First-principles data

| Compound | Symmetry | System | Functional | Remark | Result | measured |
|---|---|---|---|---|---|---|
| CoGaSn2 | No. 64 | - | DFT-PBE | - | enthalpy of formation -0.09 eV per atom | - |
| M-type yttrium orthotantalate | - | - | DFT-r2SCAN | doubtful: it includes the strain energy of another functional's geometry | enthalpy of formation -3.57 eV per atom | formation enthalpy -3.571 eV/atom (powder, 298 K, oxide melt solution calorimetry) |
| lithium zinc antimonide (LiZnSb) | No. 186 | uniaxial strain ε = +2.4% along [010] | PET-OMat-S (machine-learned potential) | - | ΔE vs. the undeformed cell 1.955 meV/atom; σ (uniaxial, tension positive) 1.248 GPa | - |
| NbSi4TiW2 | No. 25 | uniaxial strain ε = +1.6% along [100] | DFT-PBE | - | first-shell Si bond distance (max.) 3.064 Å; mean transverse normal strain -0.491 % | - |